Calculated properties

When a 2D sheet of ordered Mg0.5Cd0.5Cl2 (strained +0.75% along both in-plane axes) is calculated with HSE06@PBE, the calculated bandgap energy is 5.72 eV.
We ran PBE on Fe3Ga [Fm-3m] (on the lattice of Fe3Si) and found that its calculated bandgap energy is 0.00 eV.
We ran LDA on GaInB2N4 [Cm] and found that its calculated bandgap energy is 1.98 eV.
When ε-FeSi [P213] is calculated with HSE06 (remark: doubtful: the step to a band edge, which was taken from another method's bands, may not hold here), the calculated bandgap energy is 1.44 eV. As measured, FeSi (P213) has a band gap of 0.06 eV (B20, approximate value).
We ran HSE06@PBE on CsPbBr3 [Pnma] and found that its calculated bandgap energy is 3.56 eV.
We ran B3LYP on Ag2In2SeTe3 [C2] (-2.4% isotropic strain within the (001) plane) and found that its calculated bandgap energy is 1.27 eV.
We ran PBE on ordered In0.5Ga0.5P [P3m1] and found that its calculated bandgap energy is 0.49 eV. In experiments on In0.5Ga0.5P (phase not stated), the band gap is 1.8 eV.
We ran HSE06@PBE on CdBr2 [P-3m1] and found that its calculated bandgap energy is 3.85 eV. When CdBr2 (R-3m) is measured, the optical gap is 4.96 eV (lowest exciton absorption band).
When ordered Sn0.25Si0.75C [Amm2] (uniaxial strain ε = -0.8% along [100]) is calculated with GFN1-xTB (tight binding), the calculated bandgap energy is 1.54 eV.
We ran PBE on Y2ScInN4 [R3m] (-3.6% isotropic strain within the (0001) plane) and found that its calculated bandgap energy is 0.54 eV.
When CaZrPd4P4 [C2/m] ((100) biaxial strain, ε∥ = +1%, ε⊥ = 0) is calculated with PBE, the calculated bandgap energy is 0.00 eV.
When SrCaHg4Bi4 [P2/m] is calculated with PBEsol, the calculated bandgap energy is 0.00 eV.
When ordered Hf0.5Zr0.5Se2 [P-3m1] ((0001) biaxial strain, ε∥ = +2%, ε⊥ = 0) is calculated with HSE06, the calculated bandgap energy is 0.91 eV.
We ran GFN1-xTB (tight binding) on HfTi3O8 [C2/m] (+2.4% biaxial strain in the (001) plane) and found that its calculated bandgap energy is 1.32 eV.
When ZrSn2PtSe8 [C2/m] (+1.5% shear deformation between [001] and [010]) is calculated with PBE0, the calculated bandgap energy is 1.38 eV.
When ZrI4 [P-43m] (+2% isotropic strain within the (001) plane) is calculated with LDA+SOC, the calculated bandgap energy is 2.12 eV.